Calculated properties

compound, method, volume [Å³/atom], experiment
hexagonal nickel antimonide, PBEsol, 17, volume = 17.22 Å³/atom (diffraction)